DFT results

1. AlInO3 (space group R-3): PBEsol0 calculated band gap 4.97 eV
2. Fe1 K6 O8 Si2 (space group P1̄, triclinic): r2SCAN net moment 0.23 μB per atom
3. B2 MgSc (space group Pm3̄m, cubic): r2SCAN volume 23.3 Å³ per atom
4. Mn3 O12 V4 Y1 (space group C2/m, monoclinic): PBE+U energy of formation -2.51 eV per atom
5. ordered In₀.₅Al₀.₅Bi (space group P3m1, trigonal): PBE lowest optical phonon at the zone centre (negative if imaginary) 24.07 cm⁻¹
6. ordered Ge₀.₅Sn₂.₅N₄ (space group F4̄3m, cubic), -3% [001] uniaxial strain: r2SCAN energy relative to the unstrained cell 8.078 meV/atom, uniaxial stress, positive in tension -6.510 GPa
7. InGaSSe, sheet, +1% uniaxial strain along a shortest lattice vector: PET-OMat-S (machine-learned potential) energy relative to the unstrained cell 0.469 meV/atom, uniaxial stress, positive in tension 0.482 N/m
8. ordered W₀.₅Mo₀.₅Se₃ (space group Amm2, orthorhombic): RPBE calculated band gap 0.00 eV
9. Co2 Fe4 Ni1 Pt1 (space group C2/m, monoclinic), +2% equibiaxial strain in (001): PET-OMat-S (machine-learned potential) energy relative to the unstrained cell 9.213 meV/atom, mean in-plane stress, positive in tension 5.808 GPa
10. C5 Mo2 Ta3 (space group Immm, orthorhombic): MACE-MPA-0 (machine-learned potential) lowest optical phonon at the zone centre (negative if imaginary) -90.87 cm⁻¹
11. O6 Ru1 Sn1 Sr2 (space group C2/m, monoclinic): r2SCAN+rVV10 net moment 0.20 μB per atom
12. Nb3RuCN2 (space group I4mm), at 6 GPa: SCAN density of states within about 0.2 eV of the Fermi level 0.516 states/eV per atom
13. antifluorite Rb2Se (space group Fm-3m), at 1 GPa: r2SCAN volume 41.1 Å³ per atom [experiment: Rb2Se (Fm-3m) at ambient pressure: volume 42.97 Å³/atom (diffraction)]
14. Al1 Ba2 F9 Mn1 (space group P2₁, monoclinic): PBE+U net moment 0.39 μB per atom
15. Li2 O2 Pd1 (space group Immm, orthorhombic), +1% equibiaxial strain in (100): PET-OMat-S (machine-learned potential) lowest optical phonon at the zone centre (negative if imaginary) 210.1 cm⁻¹
16. HfTi2N3 (space group P-3m1): PBE density of states within about 0.2 eV of the Fermi level 0.367 states/eV per atom
17. Ni1 Si1 Ti1 (space group P6̄2m, hexagonal): r2SCAN density of states within about 0.2 eV of the Fermi level 0.565 states/eV per atom
18. ordered InSbS₁.₅Te₁.₅, sheet: HSEsol (remark: doubtful) electron affinity 4.72 eV
19. cubic perovskite cesium calcium fluoride: WC (remark: without LO-TO splitting) top optical phonon 388 cm⁻¹
20. Au1 Ga1 Sc1 Y1 (space group P4̄2m, tetragonal): PET-OMAD-S (machine-learned potential) volume 20.5 Å³ per atom
21. ordered Sr₀.₅Ca₀.₅SnO₃ (space group Imm2, orthorhombic): rigid-ion Morse (force field) volume 12.9 Å³ per atom
22. ordered Sn₀.₁₂₅Ge₀.₈₇₅ (space group R3m, rhombohedral), -1.5% equibiaxial strain in (0001): PBE density of states within about 0.2 eV of the Fermi level 0.063 states/eV per atom, energy relative to the unstrained cell 4.872 meV/atom, mean in-plane stress, positive in tension -2.127 GPa
23. ordered Hf₀.₂₅Ti₀.₇₅O₂ (space group Cmmm, orthorhombic): r2SCAN volume 10.9 Å³ per atom
24. Ba1 C1 Co1 O2 (space group P4/mmm, tetragonal), same cell size and shape as SrCoCO₂: PBE net moment 0.14 μB per atom